crystal  symmetry  case  measured  method  remark  result
AlCdScO$_4$  R3m, no. 160  neutral cadmium monovacancy, 28-atom host supercell  -  r2SCAN  -  net spin moment of the cell 2 μB; largest spin moment on one atom 0.429 μB
MnB$_2$  P6/mmm, no. 191  chromium-on-manganese substitution, 1 out of 8  -  PBEsol  -  density of states within about 0.4 eV of the Fermi level 0.292 states/eV per atom; spin polarisation near the Fermi level -15.58 %; net spin moment of the cell 0.415 μB; largest spin moment on one atom 2.135 μB
(11-20) AlZr$_2$C MAX phase surface  P6$_3$/mmc, no. 194  slab thickness = 6.5 Å  -  PET-OMat-S (machine-learned potential)  -  surface energy 1.73 J/m²
zinc-blende SiGe  F-43m  neutral Si vacancy, 54-atom cell, Ge-rich  -  r2SCAN  doubtful: it includes the strain energy of another functional's geometry  formation energy 2.75 eV
W$_2$NbS$_6$  -  2D sheet  -  r2SCAN  -  work function 5.94 eV
Hf$_2$PbBaO$_6$  I4mm, no. 107  -  -  LDA  -  mean electron effective mass 0.40 electron masses
InAlAsBi  Pm, no. 6  neutral native arsenic interstitial, 32-site supercell, all Δμ = 0 relative to the elemental phases  -  LDA  doubtful: it includes the strain energy of another functional's geometry  formation energy 1.18 eV
aluminium chloride  -  Si<sub>Al</sub> center in a sheet, 1 of 8 replaced  -  LDA  -  net spin moment of the cell 1 μB; largest spin moment on one atom 0.281 μB
ScGa2AlN4  P3m1  neutral Ga vacancy (site 1 of 2), 32-atom cell, from the pure elements  -  SevenNet-0+D3(BJ) (machine-learned potential)  -  formation energy 7.17 eV
SbN  -  sheet  -  PBE  -  ionization potential 4.86 eV
Ga$_6$As$_5$Sb  P1, no. 1  neutral native arsenic interstitial, 24-site supercell, all Δμ = 0 relative to the elemental phases  -  MACE-MPA-0 (machine-learned potential)  -  formation energy 2.09 eV
(100) orthorhombic OsB$_2$ surface  Pmmn, no. 59  slab thickness = 7.2 Å  -  PBEsol  -  mean distance to the nearest neighbour 1.898 Å; distance between the film's outermost nuclei 5.656 Å; shortest distance between two atoms 1.725 Å
As$_2$S$_3$  -  neutral sulfur monovacancy (site 1 of 2) in a sheet, 30-atom host supercell  -  HSE06  -  ionization potential 5.62 eV
CuI-V  -  2D sheet, thickness 1 layer  -  r²SCAN+D3(BJ)  doubtful  hole mass (harmonic mean over directions) 0.758 m_e
(10-11) In$_2$Na surface  P6/mmm, no. 191  slab thickness = 11.1 Å  -  PET-OMat-S (machine-learned potential)  -  surface energy 0.28 J/m²
(100) TiO$_2$-II surface  Pbcn, no. 60  slab thickness = 6.8 Å  TiO2 (phase not stated): ionisation energy 7.3 eV  LDA  -  ionization potential 8.08 eV
Ga$_2$In$_2$PSbAs$_2$  C2, no. 5  -  -  HSE06  doubtful: it includes the strain energy of another functional's geometry  energy of mixing from In2Ga2PAs3 and In2Ga2PSb3 in the C2 structure 7.691 meV/atom
(100) ordered Si$_{0.5}$Ge$_{0.5}$O$_2$ surface  Cmmm, no. 65  slab thickness = 6.1 Å  -  PBE  -  electron affinity 5.12 eV
HfTa2Nb2C5  Cm  -  -  r2SCAN  -  density of states within about 0.4 eV of the Fermi level 0.301 states/eV per atom
WSSe  P-3m1  sheet, 2 layers  -  PBE+D3(BJ)  -  cleavage energy 0.62 J/m²
orthorhombic GeSe  -  2D sheet, thickness 1 layer  GeSe (Pnma): electron affinity 4.27 eV (ionisation energy less the band gap)  LDA  -  electron affinity 3.71 eV
orthorhombic NiGe  Pnma, no. 62  -  -  PBE  -  density of states within about 0.4 eV of the Fermi level 0.339 states/eV per atom
Al4P2AsSb  Pm  -  -  MS2  -  calculated widest gap near the Fermi level 0.978 eV; calculated gap between filled and empty levels 0.978 eV
PtNi  C2/m, no. 12  -  Ni0.5Pt0.5 (alloy, Fm-3m): saturation moment per atom 0.22 μB (average moment per atom)  r2SCAN  -  net magnetic moment 0.64 μB per atom